Within r2SCAN, rocksalt InSe is found to have an a-axis lattice constant of 5.863 Å, a mass density of 6.387 g/cm3, an average nearest-neighbor distance ⟨d_NN⟩ of 2.932 Å, a d_min(In–first shell) of 2.932 Å and a maximum first-shell bond length around indium of 2.932 Å. Measurements on InSe (phase not stated) find a density of 5.55 g/cm³.
alpha-NaFeO2-type HfSrN2 (+2% biaxial strain in the (0001) plane) was studied in r2SCAN, where its strain energy per atom equals 13.23 meV/atom and its average in-plane stress (tensile positive) equals 7.441 GPa.
Within HSE12, Ag2TeBr6 in R-3, rhombohedral is found to have a calculated lowest direct bandgap of 3.246 eV.
BiInY6O2 in Fm-3m, cubic (+0.5% uniaxial strain along [110]) was studied in PET-OMAD-S (machine-learned potential), where its strain energy per atom equals 0.211 meV/atom and its axial stress under uniaxial loading (tensile positive) equals 0.602 GPa.
Within MGGAC, ordered In0.25Ga0.25Al0.5P0.5Sb0.5 in Pm, monoclinic is found to have a conduction-band effective mass of 0.24 m_0.
Within r2SCAN, Sr3CaSb4N4 in Cm is found to have a V/N of 23.3 Å^3/atom.
ZnGeAsSb in Cc, monoclinic was studied in PET-MAD-S 1.6 (machine-learned potential), where its lowest optical phonon frequency at Γ (imaginary shown as negative) equals 67.45 1/cm.
BiIn2Se in R-3m, rhombohedral was studied in PBEsol, where its ΔE_f equals -0.17 eV atom⁻¹.
ordered AlAs0.25P0.75 in P3m1, trigonal was studied in PBEsol, where its mass density equals 2.719 g/cm3, its average nearest-neighbor distance ⟨d_NN⟩ equals 2.383 Å, its a-axis lattice constant equals 3.898 Å, its unit cell dimension c equals 12.80 Å and its P-site bond length averaged over the 4 nearest neighbours equals 2.379 Å.
Within PET-OMat-S (machine-learned potential), Ni2VNb in Imma, orthorhombic is found to have an isotropic aggregate V_S of 2.478 km s⁻¹ and a θ_D from elastic constants of 350.2 K.
Ga3Sr in R-3m, rhombohedral was studied in PBEsol, where its bulk modulus equals 46 GPa.
YSc3O6 in R-3, rhombohedral was studied in r2SCAN+D3(BJ), where its lowest optical phonon frequency at Γ (imaginary shown as negative) equals 95.41 1/cm, its average high-frequency dielectric constant equals 4.183, its orientationally averaged refractive index in the long-wavelength limit equals 2.045 and its double refraction (n_e − n_o) equals 0.018.
MoSi2C3 in P3m1, trigonal was studied in HSE06, where its lowest optical phonon frequency at Γ (imaginary shown as negative) equals 136.8 1/cm.
Within HSE06, PdNiNb2Hf2 in P4mm, tetragonal is found to have a mean density of states in a window of roughly ±0.4 eV centred on E_F of 0.612 states/eV per atom.
NiRh3Mo2 in P-6m2, hexagonal was studied in PET-OMat-S (machine-learned potential), where its V/N equals 14.1 Å^3/atom.
Within MACE-MPA-0 (machine-learned potential), AlAcLi2Te3S in Cm, monoclinic is found to have a θ_D from elastic constants of 195.4 K.
PtGe in P2_13, cubic was studied in vdW-DF-cx, where its mean density of states in a window of roughly ±0.2 eV centred on E_F equals 0.313 states/eV per atom.
Within BEEF-vdW, As3PSe6 in Pm, monoclinic is found to have a ΔE_f of -0.06 eV atom⁻¹.
Within BLYP, antifluorite Mg2C (+1.5% biaxial strain in the (001) plane) is found to have a V/N of 14.1 Å^3/atom.
SiS2 in Pna21 was studied in PET-OMAD-S+D3(BJ) (machine-learned potential), where its V/N equals 20.1 Å^3/atom. As measured, SiS2 (I-42d) has a volume of 21.34 Å³/atom (diffraction).
Within LDA, Ge3C5 in P1, triclinic is found to have a mean density of states in a window of roughly ±0.2 eV centred on E_F of 0.058 states/eV per atom.
Within r2SCAN, ordered YHf0.75Zr0.25Sb in C2/m, monoclinic is found to have a mass density of 8.097 g/cm3, an average nearest-neighbor distance ⟨d_NN⟩ of 3.054 Å, an a-axis lattice constant of 6.032 Å, a lattice parameter b of 16.56 Å, a unit cell dimension c of 6.032 Å and an angle β between the conventional lattice vectors a and c of 90.32 °.
Within r2SCAN, PbAuAs in R3m, rhombohedral is found to have a ΔE_f of 0.14 eV atom⁻¹.
CdAg2GeSe3Te in Cm, monoclinic was studied in PBEsol, where its bulk modulus equals 51 GPa.